DFT results

GGA-PBEsol gives Ti substituting for Ta in TaMo3 [P4/nmm] (1 in 8) an energy of substitution of -0.17 eV.
HSE06 hybrid DFT predicts that Ge_Al (site 4 of 6) in Al6P3AsSb2 [#156] (substituted fraction x = 1/18) has a theoretical largest E_g near the Fermi energy of 0.369 eV, a theoretical E_LUMO − E_HOMO of 0.000 eV and a highest spin moment of any atom of 0.088 μ_B.
GGA-PBEsol gives neutral Rh_Si in EuRhAl4Si2 [#123] (32-atom supercell, elemental reference states) an energy of formation of -1.17 eV.
r2SCAN meta-GGA gives Ga substituting for Sn (site 2 of 3) in Ca2AgZn3Sn4 [C222] (1 in 12) a lattice parameter along the a axis of 6.308 Å, a b-axis length of 6.352 Å, a unit-cell edge length c of 11.55 Å, an average nearest-neighbor distance at the 4-coordinate dopant site of 2.621 Å and a volume change per atom of -1.873 %.
GGA-PBEsol gives SrScAs [#129] an elastic stiffness constant C33 of 19.61 GPa, an elastic stiffness constant C44 of 18.28 GPa, a Poisson's ratio (Voigt–Reuss–Hill average) of 0.146, a longitudinal sound speed in the polycrystalline material of 3.609 km/s, a transverse elastic wave velocity in the polycrystal of 2.323 km/s and an elastic-constant Debye temperature T_D of 250.1 K.
GGA-PBEsol gives Sc8Ir4ZnIn [C2/m] an atomic volume of 19.0 A^3/atom.
In the lab, undoped ZnP2 (beta, monoclinic, P21/c) shows a band gap of 1.6 eV (exciton optical spectroscopy). HSE06 hybrid DFT gives Au_P (site 4 of 4) in black zinc diphosphide (substituted fraction x = 1/16) a theoretical largest E_g near the Fermi energy of 0.543 eV and a theoretical E_LUMO − E_HOMO of 0.543 eV.
GGA-PBEsol predicts that Mg_Ir (site 1 of 2) in TaIr [#51] (substituted fraction x = 1/12) has an energy of substitution of 2.20 eV.
PBEsol+DMFT predicts that Fe6Co2PdPtNi2 [Cm] has a theoretical energy gap of 0.00 eV.
HISS gives the (001) Lu5Ir2 surface [#15] (3.5 Å thick film) (remark: doubtful: it includes the strain energy of another functional's geometry) a γ_surf of 1.20 J/m^2.
DFT-LDA gives the (010) surface of HfPdSi2 [Pmc21] (13.9 Å film) a density of states within about 0.2 eV of the Fermi energy of 0.625 states/eV per atom.
HSE06 hybrid DFT predicts that Li2YLuS4 [#119] has a ΔH_f of -2.02 eV per atom.
MACE-MPA-0 (machine-learned potential) predicts that the (010) scandium aluminate surface [#11] (11.3 Å thick film) has a γ_surf of 1.46 J/m^2.
vdW-DF3-opt2 predicts that Hf_W (site 2 of 2) in Ti3Nb2W2N7 [#156] (doped with 12.5% hafnium) has a density of states within about 0.4 eV of the Fermi energy of 0.402 states/eV per atom.
GGA-PBEsol gives Zr_U in U2Co2In [#127] (substituted fraction x = 1/12) an energy of substitution of -1.25 eV.
vdW-DF2 gives neutral Rh_Mg (next to 3 Cu) in Ba4Mg2RhCu [#187] (32 atoms per supercell) a density of states within about 0.4 eV of the Fermi energy of 0.821 states/eV per atom.